Computed values

CoW (Pm-3m, #221) by MGGAC (remark: not the ground state) => theoretical band gap Eg 0.00 eV
CrIr7 (Fm-3m), -1.5% biaxial strain in the (111) plane by LDA => theoretical band gap Eg 0.00 eV
AsRb₂Tl (Amm2, #38), fixed Cs₂TlAs cell by HSE06 => theoretical band gap Eg 0.59 eV
Li2UO4 (I4/mmm) by HSE06 => theoretical band gap Eg 4.13 eV
VGeO4 (I41md) by HSEsol => theoretical band gap Eg 2.69 eV
FeOsS₆Sr (P-31m, #162) by HSE06 => theoretical band gap Eg 0.00 eV
FePd (Pm-3m, #221) by vdW-DF-cx (remark: not the ground state) => theoretical band gap Eg 0.00 eV
GeRh (F-43m, #216) by LDA => theoretical band gap Eg 0.00 eV; vs observed: GeRh (P213): band gap 0 eV (a metal, no gap)